DFT results

Crystal	Symmetry	System	Method	Remark	Average electron effective mass [m_e]	expt.
triclinic C₁₂H₈N₂O₄	P1̄	P = 4 GPa	PBEsol+D3(BJ)	doubtful	0.87	-
tetragonal CS₂	P4₂/mnm	(001)-plane biaxial strain: +1.5%	r²SCAN+rVV10	doubtful	1.45	-
monoclinic ordered Mg₀.₁₂₅Hg₀.₈₇₅O	Cm	-	LAK	-	0.42	-
In4Si3GeO14	R-3m	-	r²SCAN	-	0.28	-
rhombohedral TlGaF₆ (thallium gallium fluoride)	R3̄	(0001)-plane biaxial strain: -1.5%	TASK	-	0.70	-
AgCl	R3m	-	PBEsol	-	0.26	AgCl (Fm-3m): electron mass 0.3988 m_e (cyclotron resonance)
tetragonal Ba₂Ag₂ZnO₂S₂	I4/mmm	-	TASK	-	0.27	-
rhombohedral Pb₂Zn₂S₃Te	R3m	fixed Pb₂Cd₂S₃Te cell	r²SCAN	-	0.81	-
triclinic C₁₄H₁₂Ag₂F₆N₄S₄	P1̄	-	optPBE-vdW	-	2.35	-
CdGe3Se2Te2	R3m	-	mBEEF	-	0.17	-
rhombohedral Mg₂Hg₃SSe₄	R3m	-	r²SCAN	doubtful: the gap is so narrow that the bands may be inverted	0.05	-
Pb3O4	P42/mbc	-1.2% uniaxial strain along [110]	r²SCAN	-	0.38	-
PbH3BrClF	Pnma	at 4 GPa	r²SCAN+rVV10	-	0.88	-
orthorhombic C₄H₄I₂ZnN₂	Imma	P = 6 GPa	TASK	-	1.05	-
triclinic ZrSnPt₂Se₈ (zirconium tin platinum selenide)	P1	-	r²SCAN+rVV10	-	0.69	-
monoclinic Ag₂CdSiS₃Te	Cm	+2.4% (001) biaxial strain, out-of-plane dimension fixed	HLE17	-	0.23	-
rhombohedral Ag₂HfCl₆ (silver hafnium chloride)	R3̄	-	r²SCAN+D3(BJ)	-	1.39	-
monoclinic ordered ZnSe₀.₅Te₀.₅	Cm	fixed Mn₂SeTe cell	PBEsol	-	0.08	-
monoclinic Y₂Ge₂O₇	C2/c	-	mBJ	-	0.60	-
cubic In₄SnSe₄ (indium tin selenide)	Pa3̄	-	rev-vdW-DF2	-	0.10	-
trigonal SnSeO	P3₁	(0001)-plane biaxial strain: +0.5%	PBEsol	-	0.24	-
triclinic AgSnCl₃ (silver tin chloride)	P1	-	PBEsol	-	1.00	-
triclinic C₉H₉ClN₂O₂	P1̄	+2.4% (001) biaxial strain, out-of-plane dimension fixed	r²SCAN+D3(BJ)	doubtful	2.90	-
Sn3O4	P21/c	+1.5% uniaxial strain along [001]	AK13	-	0.67	-